First-principles data

AM05 gives tiemannite (HgSe) (+3.6% [110]/[001] shear strain) an E_strain of 2.365 meV atom⁻¹ and a shear stress σ_s of 0.726 GPa.
r2SCAN gives Ba₂MnS₃ [#62] (remark: not the ground state) a net spin moment of 0.8 μB/atom.
LDA predicts that C₄H₄Br₂ [#2] has a theoretical energy gap of 2.6 eV.
PBEsol predicts that PtS [#84] ((100) plane strained biaxially by -2%) has an E_strain of 9.572 meV atom⁻¹ and an average in-plane stress (tensile positive) of -4.582 GPa.
SCAN+rVV10 gives TeAs₂ [#164] (+1.5% uniaxial strain parallel to [11̄00]) a volume of 24 Å^3/atom.
r2SCAN predicts that Ba₂AuN [#63] has a volume of 27 Å^3/atom.
PET-OMat-S (machine-learned potential) predicts that LaY2Co4Ga2 [C2/m] has a volume of 18 Å^3/atom.
PBEsol predicts that Sc₂GaAlN₄ [#99] has a volume of 10 Å^3/atom.
HSE06 gives SmAuO₂ [#166] a net spin moment of 1.2 μB/atom.
SevenNet-0 (machine-learned potential) gives Zr6CSb [R-3] an elastic stiffness c44 of 8.83 GPa, a ν (Hill average) of 0.438, an aggregate compressional wave velocity V_P of 3.657 km/s, a speed of sound (shear waves, polycrystal) of 1.218 km/s and an elastic Debye temperature θ_D of 149.2 K.
PBEsol0 gives Ta₂MoO₈ [#35] a theoretical energy gap of 3.2 eV.
r²SCAN+rVV10 predicts that Ge₄SSe₃ [#6] (-1% uniaxial strain parallel to [010]) has a maximum first-shell bond length around selenium of 2.572 Å and an average Poisson strain of 0.524 %.
HSE06 gives Pb₂CdS₃ [#139] ((110) plane strained biaxially by +1.5%) a theoretical energy gap of 0.9 eV.
PBEsol gives Eu [#194] an a-axis lattice constant of 3.800 Å, a length of lattice vector c of 6.093 Å, a D_calc of 6.622 g/cc and a mean nearest-neighbour distance of 3.754 Å. In experiments on Eu (bcc, Im-3m), the density is 5.25 g/cm³ (293 K, X-ray diffraction).
HSE06 predicts that BaCa5O6 [C2/m] (+3% biaxial strain in the (001) plane, other dimensions held) has a theoretical energy gap of 4.8 eV.
HSE06+D3(BJ) predicts that VTiNbS₆ [#146] (lattice fixed to that of VHfNbS₆) has a highest spin moment of any atom of 1.747 Bohr magnetons.
LDA gives Y₂ScAlN₄ [#12] (+2% uniaxial strain parallel to [010]) a volume of 12 Å^3/atom.
PBEsol predicts that Au2CdTe2 [P21/m] has an enthalpy of formation of 0.0 eV per atom.
evGW0@r²SCAN gives Cu₂MnCl₄ [#82] a theoretical energy gap of 3.3 eV.
WC gives GdScP₂ [#166] a density of states N(E) averaged over approximately E_F ± 0.2 eV of 0.134 states/eV per atom, a spin polarization around the Fermi energy of 9.14 % and a highest spin moment of any atom of 6.948 Bohr magnetons.
PBEsol predicts that In₂Al₄P₅Sb [#156] has an enthalpy of formation of -0.3 eV per atom.
LDA gives D019 Fe3Ge [P63/mmc] (spins parallel) a net spin moment of 1.5 μB/atom. In the lab, Fe3Ge (P63/mmc) shows a net moment of 1.64 μB/atom (give or take 0.09, at 5 K, by vibrating-sample magnetometry, on a polycrystal).
PBEsol+DMFT gives Fe₃Pd₈ [#12] a maximum PM-phase persistent d-shell moment of 2.988 Bohr magnetons and a maximum instantaneous local moment of a d shell of 3.089 Bohr magnetons.
DD-PBE0 predicts that Al6Se5S [P3m1] (+3% biaxial strain in the (0001) plane) has a theoretical energy gap of 2.0 eV.